Calculated properties

Ti₃Pt₄C₂ (R3̄m); r2SCAN; net moment 0.00 μB/atom
InSiTe3 (P-31m); HSE06+D3; net moment 0.00 μB/atom
Ag2BeSiSe2S2 (P1); r²SCAN+rVV10; volume 20.4 Å³/atom
PdReN₂ (P6₃/mmc); r2SCAN; energy of formation -0.17 eV/atom
BiCu₃S₃ (P2₁2₁2₁); r2SCAN; energy of formation -0.29 eV/atom; vs measured: formation enthalpy = -210 kJ/mol (at 298 K, by electromotive force measurements)
wurtz-stannite AgCd₂GaS₄, P incorporated on the S sublattice; r²SCAN, against HSE06's band edges; defect's deepest level, from the nearer band edge 1.03 eV; defect's acceptor level, above the valence-band top 1.19 eV; defect's classical barrier to capture 0.55 eV; peak energy of the acceptor's emission 0.76 eV
LaPtP (P6̄m2), (112̄1) slab; r2SCAN; surface energy 1.25 J/m2
rock-salt SnTe (Fm-3m), (100) surface; r²SCAN+rVV10; surface energy 0.34 J/m2
W₃C₁₅As₂O₁₅ (P1̄); r²SCAN+rVV10; density 3.30 g/cm³; energy above competing phases 515 meV/atom; cohesive energy 6.07 eV/atom
beryllium selenide (P4₂/mnm); r²SCAN+rVV10; computed least direct gap 3.80 eV; vs measured: BeSe (zincblende, F-43m): smallest direct gap = 5.5 eV (direct gap at zone centre)
Fe7Co8Al (Pm-3m); r2SCAN; spin polarisation of the current, negative for the minority spin 86 %; lowest plasma frequency of any direction 5.70 eV; highest plasma frequency of any direction 5.70 eV; resistivity times mean free path 13.3 10⁻¹⁶ Ω m²; resistivity times mean free path, along the best axis 13.3 10⁻¹⁶ Ω m²; resistivity times mean free path, along the worst axis 13.3 10⁻¹⁶ Ω m²
NaCdBr₃ (R3̄); HSE06; energy of formation -1.28 eV/atom
RhPtSb₂ (P6̄m2); r2SCAN; bulk modulus 147 GPa
LaNbO4 (P21/c); r²SCAN+rVV10; energy of formation -3.45 eV/atom
SrSiN2 (I-42d); r2SCAN; volume 13.1 Å³/atom; vs measured: SrSiN2 (P21/c): volume = 13.81 Å³/atom (diffraction)
KSrSiTe3 (P21/c); r2SCAN; energy of formation -1.11 eV/atom